First-principles data

| formula | symmetry | system | method | remark | result | measured |
|---|---|---|---|---|---|---|
| Nb3Ru4Cu | I4/mmm | - | GGA-PBEsol | - | cell volume per atom 14.7 Å^3/atom | - |
| CuCNS | P63mc | - | GGA-PBEsol | - | harmonic mean of the directional hole effective masses 0.717 m0 | - |
| TiCu4Al3 | P4/mmm, no. 123 | - | r²SCAN | - | density of states within about 0.2 eV of the Fermi energy 0.461 states/eV per atom | - |
| Zr4AuC2As | P-6m2, no. 187 | fixed Ti4AuC2As cell | GGA-PBEsol | - | calculated VBM–CBM gap 0.00 eV | - |
| KBiSTe | R3m, no. 160 | - | GGA-PBEsol | - | lowest q = 0 optical phonon frequency ν_opt (minus sign if imaginary) 71.52 cm-1; one-third of the trace of the high-frequency dielectric tensor 10.07; static refractive index n(0) averaged over directions 3.174 | - |
| MnPt2Co | I4/mmm, no. 139 | - | GGA-PBEsol | not the ground state | C12 176.6 GPa; C13 144.4 GPa; C33 319.4 GPa; C44 130.2 GPa; maximum local spin moment 3.173 Bohr magnetons; Poisson's ratio (Voigt–Reuss–Hill average) 0.277 | - |
| BeO | P42/mnm, no. 136 | - | Tersoff (force field) | - | cell volume per atom 7.9 Å^3/atom | volume = 6.97 Å³/atom (diffraction) |
| HgSnBi2 | P4/mmm, no. 123 | - | HSE | doubtful: it includes the strain energy of another functional's geometry | ΔH_f 0.13 eV per atom | - |
| lonsdaleite (C) | P63/mmc, no. 194 | - | CHGNet 0.3.0 (machine-learned potential) | - | incompressibility 343 GPa | C (cubic, Fd-3m): bulk modulus = 442 GPa (298 K) |
| SrZn2O3 | Immm, no. 71 | - | rigid-ion Morse (force field) | - | lowest q = 0 optical phonon frequency ν_opt (minus sign if imaginary) 99.01 cm-1 | - |
| Ni3ZnO7 | R-3, no. 148 | +1% biaxial strain parallel to (0001) | GGA-PBEsol | - | calculated min. direct gap 0.836 eV | - |
| CoRu2Fe | P4/mmm, no. 123 | - | PET-OMat-S (machine-learned potential) | - | lowest q = 0 optical phonon frequency ν_opt (minus sign if imaginary) 129.6 cm-1 | - |
| Cs2NaZnF6 | Fm-3m | +1% biaxial strain in the (111) plane, other dimensions held | DFT-LDA | - | calculated VBM–CBM gap 0.00 eV | - |
| Ca3STe2 | P-3m1, no. 164 | - | GGA-PBEsol | - | electron effective mass 0.36 m0 | - |
| Sc2TaC2 | C2/c, no. 15 | -3% biaxial strain parallel to (001), zero out-of-plane strain | r²SCAN | - | density of states within about 0.2 eV of the Fermi energy 0.327 states/eV per atom; ΔE vs. the undeformed cell 32.16 meV per atom; average in-plane stress (σ_xx + σ_yy)/2 (tensile > 0) -12.67 GPa | - |
| Ta | Im-3m, no. 229 | - | CHGNet 0.3.0 (machine-learned potential) | - | polycrystalline longitudinal sound velocity 3.755 km/s; polycrystalline transverse sound velocity 1.282 km/s; θ_D from the mean sound velocity 164.6 K | longitudinal speed of sound = 4.14 km/s, transverse speed of sound = 2036 m/s (293 K), Debye temperature = 250 K (calorimetric, low-temperature limit) |
| WPt7 | Fm-3m, no. 225 | - | PET-OMat-S (machine-learned potential) | without LO-TO splitting | top zone-centre optical mode 184 cm-1 | - |
| TaWSi3C5 | P3m1 | - | r2SCAN+rVV10 | doubtful: it includes the strain energy of another functional's geometry | ΔH_f -0.03 eV per atom | - |
| LiTaTe2 | P63/mmc | - | GGA-PBEsol | - | ΔH_f -0.58 eV per atom | - |
| Co4RhNi | P-6m2, no. 187 | - | HSE | without LO-TO splitting | top zone-centre optical mode 280 cm-1 | - |
| CH4N2Se | Pnma, no. 62 | - | rVV10 | - | cell volume per atom 11.8 Å^3/atom | - |
| HfMoZr4N6 | Pm, no. 6 | -1.2% [001] uniaxial strain | r²SCAN | - | maximum distance from Zr to its first-shell neighbors 2.366 Å; mean lateral strain ε_lat 0.352 % | - |
| TiV2C2 | Immm, no. 71 | - | HSE | without LO-TO splitting | top zone-centre optical mode 714 cm-1 | - |
| Na2NiSnO4 | P2/m, no. 10 | 120° spin spiral | PBEsol+U | - | magnetic moment 0.00 μ_B/atom | - |